HfZr2Ti2N5 (Immm) (+1% biaxial strain in the (001) plane, other dimensions held) was studied in PBEsol, where its electronic density of states near the Fermi level (within about 0.2 eV) equals 0.392 states/eV per atom, its E_strained − E_unstrained equals 4.331 meV per atom and its average in-plane stress (tensile positive) equals 6.335 GPa.
gallium(III) phosphide (GaP) (+1% uniaxial strain along [110]) was studied in PBEsol, where its effective mass of electrons equals 0.31 m0. In experiments on unstrained GaP (F-43m), the electron mass is 0.35 m_e (298 K).
Within PBEsol, ZrSiC2 (P63mc) (remark: doubtful) is found to have a mean high-frequency relative permittivity of 18.09 and a static refractive index n(0) averaged over directions of 4.253.
Sc2FeO3S (P-6m2) was studied in PET-OMat-S (machine-learned potential) (remark: doubtful: it relaxed to a cell whose proportions differ from the given one's by over 8%), where its stiffness matrix element C44 equals 8.01 GPa and its Poisson's ratio (Hill) equals 0.262.
L12 Ni3Pt (Pm-3m) was studied in MACE-MPA-0 (machine-learned potential), where its volume equals 12.2 Å³/atom.
NaLaHf2O6 (P4/mmm) (at 12 GPa) was studied in PET-OMAD-S (machine-learned potential), where its volume equals 12.8 Å³/atom.
L21 FeCo2Ge was studied in MACE-MPA-0 (machine-learned potential), where its volume equals 11.8 Å³/atom.
stannic oxide (SnO2) (P3221) (on the lattice of TiO2) was studied in r2SCAN, where its softest optical mode frequency at q = 0 (negative if unstable) equals 83.87 1/cm.
Li7Er2V3 (P2/m) was studied in PBE, where its a equals 5.657 Å, its b-axis length equals 4.476 Å, its c-axis lattice parameter equals 9.385 Å and its lattice angle β of the conventional cell equals 90.50 degrees.
Within PBEsol, Cs2CdPbBr6 (Fm-3m) is found to have a volume of 36.4 Å³/atom.
ZrSe2 (Fm-3m) was studied in WC, where its volume equals 23.0 Å³/atom.
Si3GeSn2 (Imm2) (+2% biaxial strain in the (001) plane, other dimensions held) was studied in PBE, where its E_strained − E_unstrained equals 8.249 meV per atom and its average in-plane stress (tensile positive) equals 2.537 GPa.
Within LDA, B8 ferrous oxide (P63/mmc) (+3% uniaxial strain along [11-20]) is found to have a net magnetization of 0.00 μB per atom.
Ni4ZnO5 (C2/m) was studied in PBE+U, where its volume equals 9.5 Å³/atom.
Lu3InN4 (Cmmm) was studied in PBEsol, where its density equals 11.13 g/cm³ and its ⟨d_NN⟩ equals 2.329 Å.
CaSnO3 (R-3) was studied in rigid-ion Morse (force field), where its volume equals 13.4 Å³/atom. In experiments on it, the volume is 13.29 Å³/atom (diffraction).
GeCr2SiTe6 (R3) was studied in rVV10, where its formation energy equals -0.11 eV per atom.
Within LDA, HfTi7Si8 (Cm) (-1.6% uniaxial strain along [010]) is found to have an electronic density of states near the Fermi level (within about 0.4 eV) of 0.387 states/eV per atom, an E_strained − E_unstrained of 2.828 meV per atom and a tension-positive uniaxial stress of -3.631 GPa.
Sn3SiO8 (Pmmm) (Pmmm order with 0% unlike pairs) was studied in PBE, where its computed bandgap equals 0.80 eV.
Within PBE, GaAl3B2As6 (Cm) (-0.5% biaxial strain in the (001) plane) is found to have an a of 14.29 Å, a b-axis length of 3.775 Å, a c-axis lattice parameter of 9.197 Å, a density of 4.309 g/cm³, a ⟨d_NN⟩ of 2.256 Å and a d_min(Al–first shell) of 2.408 Å.
Within r2SCAN, RbAgO (I4/mmm) is found to have an effective mass of electrons of 0.57 m0.
WMoO6 (P4mm) was studied in rSCAN (remark: doubtful), where its effective mass of electrons equals 0.25 m0.
MoSnS4 (Cmmm) (at 2 GPa) was studied in PBEsol, where its electronic density of states near the Fermi level (within about 0.2 eV) equals 0.498 states/eV per atom.
Within B3LYP, Al3As2Sb (I-4m2) is found to have a computed E_g (direct) of 2.453 eV.